First-principles data

Within TPSS, body-centered cubic molybdenum is found to have a DOS near EF (about ±0.4 eV) of 0.662 states/eV per atom.
Within GGA-PBEsol, BaMg2Sb2 [I4/mmm] is found to have a calculated band gap of 0.2 eV.
Within PBEsol+D3(BJ), Au3InBiSb [Cmmm] (1 + 1 superlattice) is found to have a DOS near EF (about ±0.4 eV) of 0.462 states/eV per atom.
AuMnS2 [P2/c] was studied in optPBE-vdW, where its magnetization M equals 0.5 μ_B/atom.
Mg4Y6AlZn [P2/m] (1 + 1 superlattice) was studied in SevenNet-l3i5 (machine-learned potential), where its bulk modulus B equals 47 GPa.
Within GGA-PBEsol, Sc2GeS [R-3m] is found to have a cell parameter a of 3.709 Å, a c-axis lattice parameter of 18.78 Å, a ρ of 4.334 g cm⁻³, a mean distance to the closest neighbouring atom of 2.641 Å and an average bond length from Ge to its 6 closest atoms of 2.675 Å.
Sc2Mn2CoAl [C2/m] was studied in PET-OMat-S (machine-learned potential), where its cell volume per atom equals 15 Å³/atom.
Pd2B [I4/mcm] was studied in PBEsol+DMFT, where its maximum PM-phase persistent d-shell moment equals 0.015 μ_B, its largest instantaneous d-electron local moment equals 0.811 μ_B and its QP mass enhancement equals 1.043.
AlB2-type niobium diboride [P6/mmm] was studied in PET-OMAD-S (machine-learned potential), where its elastic modulus C44 equals 219.6 GPa, its Poisson's ratio νH in the Hill approximation equals 0.207, its polycrystalline P-wave velocity equals 8.462 km/s, its isotropic aggregate VS equals 5.145 km/s and its Debye characteristic temperature from elastic data equals 810.3 K. In experiments on NbB2 (P6/mmm), the Debye temperature is 846 K (polycrystal, calorimetric, low-temperature specific heat).
Within r²SCAN, TlKCdO2 [I4mm] is found to have a hole eff. mass (directional harmonic avg.) of 0.599 m_0.
CdZn5Se3S3 [R3] (1 + 1 superlattice) was studied in GGA-PBEsol, where its heat of formation equals -0.7 eV atom⁻¹.
Ca2La2Zn2Al [R3m] (4 + 4 superlattice) was studied in HSE, where its calculated band gap equals 0.0 eV.
Within GW (G0W0@HSE06), PNBrCl [Cm] (1 + 1 superlattice) is found to have a calculated band gap of 7.1 eV.
Within GGA-PBEsol, Na2SrSe2 [P-3m1] is found to have a calculated band gap of 2.3 eV.
Ge4SeSTe2 [Pm] (1 + 1 superlattice) was studied in GGA-PBEsol (remark: doubtful: it includes the strain energy of another functional's geometry), where its heat of formation equals -0.1 eV atom⁻¹.
Pt4CoNi [P4/mmm] (1 + 1 superlattice) was studied in DFT-LDA, where its bulk modulus B equals 279 GPa.
Within r2SCAN-L, Au6CuPdIn2 [P3m1] (2 + 2 superlattice) (remark: doubtful: it includes the strain energy of another functional's geometry) is found to have a heat of formation of 0.0 eV atom⁻¹.
Fe2Co2Ni3Pd3 [Pm] (1 + 1 superlattice) was studied in TM, where its magnetization M equals 1.2 μ_B/atom.
Ni2B (dinickel boride) [P6_3/mmc] was studied in HSEsol, where its calculated band gap equals 0.0 eV. Experimentally, Ni2B (I4/mcm) has a band gap of 0 eV (metallic, no gap).
BaPt2Cu2Au [Cccm] was studied in SOGGA11 (remark: doubtful: it includes the strain energy of another functional's geometry), where its heat of formation equals -0.3 eV atom⁻¹.
Within GGA-PBEsol, Ti2W4MnCo [P2_1/m] (2 + 2 superlattice) is found to have a cell volume per atom of 14 Å³/atom.
AgPtCu2 [P2/m] (1 + 1 superlattice) was studied in r²SCAN, where its calculated band gap equals 0.0 eV.
Within PET-OMat-S (machine-learned potential), LiSmTeSe [R-3m] (2 + 2 superlattice) is found to have a Voigt–Reuss–Hill shear modulus of 19.02 GPa, a Young's modulus E in the Hill approximation of 48.41 GPa, an elastic modulus C11 of 72.37 GPa, an elastic modulus C12 of 23.64 GPa, an elastic modulus C13 of 19.96 GPa and an elastic modulus C33 of 51.86 GPa.
Within GGA-PBEsol, SrPt3C [P4mm] is found to have a DOS near EF (about ±0.4 eV) of 0.214 states/eV per atom, a Voigt–Reuss–Hill shear modulus of 56.77 GPa, a Young's modulus E in the Hill approximation of 153.0 GPa, an elastic modulus C11 of 219.1 GPa, an elastic modulus C12 of 159.0 GPa and an elastic modulus C13 of 125.5 GPa.
MnFe3PdNi [Pm] was studied in GGA-PBEsol (remark: doubtful), where its heat of formation equals 0.1 eV atom⁻¹.
Within SCAN, rock-salt hafnium mononitride [Fm-3m] is found to have a cell volume per atom of 11 Å³/atom. Measurements on it find a volume of 11.53 Å³/atom (diffraction).
MgCdAt4 [I-4] (3 + 3 superlattice) was studied in HSE, where its calculated band gap equals 2.9 eV.
Within r²SCAN, CdHgSn2Se2 [Pmma] (2 + 2 superlattice) (remark: doubtful: the k-mesh, or the interpolation on it, may be too coarse) is found to have a DOS near EF (about ±0.4 eV) of 0.153 states/eV per atom.
Within WC, Ta3Rh [Pm-3n] is found to have a DOS near EF (about ±0.4 eV) of 0.682 states/eV per atom.
CsKTl2Pb2 [P4mm] was studied in HSE, where its calculated band gap equals 0.0 eV.
Within PET-OMat-S (machine-learned potential), Cs2MoBr6 [P-3m1] is found to have a cell volume per atom of 38 Å³/atom.
Within r²SCAN, AgAuCu4 [Amm2] (1 + 1 superlattice) is found to have an average bond length from Ag to its 12 closest atoms of 2.694 Å.